According to DFT-PBEsol, Zn substituting for Al (site 5 of 5) in Al5P4Sb [Cm] (1 in 25) has a substitution energy of 0.49 eV.

At the PET-OMat-S (machine-learned potential) level, a neutral hydrogen interstitial defect in tetragonal NbRhPtZn [I-4m2, No. 119] (32-atom cell, chemical potentials of the pure elements) shows a formation energy of 0.54 eV.

According to DFT-r2SCAN, a (010)-oriented monoclinic AgCuGeSe$_{3}$ surface [Cc, No. 9] (12.1 Å thin film) has a mean distance to the nearest neighbour of 2.396 Å, a distance between the film's outermost nuclei of 10.95 Å and a shortest distance between two atoms of 2.314 Å.

At the DFT-PBEsol level, a (100)-oriented tetragonal Sr$_{2}$Ti$_{2}$As$_{2}$OF$_{2}$ surface [I4/mmm, No. 139] (8.0 Å thin film) shows an electron affinity of 2.63 eV.

According to DFT-HSE06, Cu3Au-type MnPt$_{3}$ has a density of states within about 0.2 eV of the Fermi level of 0.514 states/eV per atom, a spin polarisation near the Fermi level of 25.93 % and a largest spin moment on one atom of 4.307 μB. Measurements on it find an ordered moment of 3.6 μB (for Mn, 77 K, neutron diffraction with magnetization).

According to WC, CrFe3Sb4 [P-3m1] has a density of states within about 0.4 eV of the Fermi level of 1.138 states/eV per atom, a spin polarisation near the Fermi level of -43.98 % and a largest spin moment on one atom of 3.250 μB.

At the DFT-r2SCAN level, monoclinic Ta$_{2}$VO$_{6}$ [C2/m, No. 12] shows a largest spin moment on one atom of 2.376 μB.

At the PET-OMat-S (machine-learned potential) level, the (001) surface of Hf2CoN2 [I4/mmm] (11.6 Å film) shows a surface energy of 1.28 J/m².

At the DFT-r2SCAN level, monoclinic Hg$_{3}$Te$_{2}$Se [Pm, No. 6] shows a formation energy of -0.20 eV per atom.

At the BEEF-vdW level, platinum substituting for palladium (site 2 of 5) in tetragonal Pd$_{12}$AuBi$_{3}$ [P4/mmm, No. 123] (1/24 substitution) shows a density of states within about 0.4 eV of the Fermi level of 0.572 states/eV per atom.

According to PET-OMat-S (machine-learned potential), trigonal NaRhS$_{2}$ [P-3m1, No. 164] has an elastic constant C44 of 24.79 GPa, a Poisson's ratio (Hill average) of 0.283, a longitudinal speed of sound in a polycrystal of 5.121 km/s, a transverse speed of sound in a polycrystal of 2.817 km/s and an elastic Debye temperature of 355.4 K.

At the CAM-B3LYP level, Zr6O11 [Pmm2] (remark: doubtful) shows a theoretical widest gap near the Fermi level of 3.871 eV.

At the SCAN+rVV10 level, a (101)-oriented scheelite-type LiBiF$_{4}$ surface (4.8 Å thin film) shows an ionization potential of 7.53 eV.

At the DFT-PBEsol level, V2FeNiSn2 [I-42d] shows a mean electron effective mass of 1.34 electron masses.

At the r²SCAN+rVV10 level, a (001)-oriented monoclinic Hf$_{4}$S surface [P2/c, No. 13] (11.4 Å thin film) (remark: doubtful: it includes the strain energy of another functional's geometry) shows a surface energy of 2.37 J/m².

According to r²SCAN+rVV10, bismuth substituting for tin (site 1 of 2) in trigonal SnGe$_{5}$ [P3m1, No. 156] (1/8 substitution) has a theoretical gap between filled and empty levels of 0.000 eV.